Lu4MgCo2Cd2 intermetallic (P2/m) by r²SCAN -> computed band gap 0.0 eV
cadmium titanium oxide CdTiO3 (R3c) by HSE06 -> computed band gap 4.1 eV; vs expt.: CdTiO3 (Pnma): band gap 2.8 eV (powder, diffuse reflectance)
lanthanum iodide LaI3 (P63/m) by DD-r²SCANH with spin-orbit coupling -> computed band gap 3.5 eV; vs expt.: LaI3 (Cmcm): band gap 3.3 eV
TiClF3 (I4/m) by r²SCAN+rVV10 -> computed band gap 3.0 eV
K2Pb2Si2O9 (Cmcm) by DD-r²SCANH with spin-orbit coupling -> computed band gap 4.3 eV
PrCo4Ni intermetallic (P-6m2) by r²SCAN (remark: 4f levels left out) -> computed band gap 0.0 eV
NpO2F2 (R-3m) by r²SCAN+rVV10 -> computed band gap 0.9 eV
lithium calcium phosphide LiCa2P (P63/mmc) by r²SCAN -> computed band gap 0.0 eV
cesium manganese bromide Cs2MnBr5 (P4/mmm) by r²SCAN+U -> computed band gap 0.7 eV
cesium silver lanthanum chloride Cs2AgLaCl6 (Fm-3m) by HSE06 -> computed band gap 5.2 eV
PI4Cl3 (P-1) by HSE06 -> computed band gap 2.1 eV
NaLuO2 (I41/amd) by HSE06 -> computed band gap 5.7 eV
Li3Mg2Zr2B2 (P-6m2) by PBE -> computed band gap 0.0 eV
SbF3 (Ama2) by HSE06 -> computed band gap 5.8 eV; vs expt.: optical gap 4.3 eV (UV-vis-NIR absorption edge)
Bi2Ge7Te10 (Cm) by HSE06 -> computed band gap 0.8 eV
uranium rhodium silicide URh2Si2 (P4/nmm) by r²SCAN -> computed band gap 0.0 eV
actinium beryllium fluoride AcBe2F7 (R-3) by HSE06 -> computed band gap 9.9 eV
BaSrI4 (P4/mmm) by HSE06 -> computed band gap 4.0 eV
barium strontium hafnium nitride BaSrHf2N4 (P4mm) by G0W0 with spin-orbit coupling -> computed band gap 2.5 eV
lithium tin silicide Li8SnSi (R-3m) by r²SCAN -> computed band gap 0.0 eV
KCaBO3 (C2/c) by HSE06 -> computed band gap 5.2 eV
lead bismuth telluride Pb3Bi2Te6 (R-3m) by HSE06 -> computed band gap 0.9 eV
barium strontium hafnium telluride BaSrHf2Te6 (Pmn21) by r²SCAN+rVV10 -> computed band gap 0.7 eV
erbium silver tungsten oxide ErAgW2O8 (C2/m) by HSE06 (remark: 4f levels left out) -> computed band gap 4.6 eV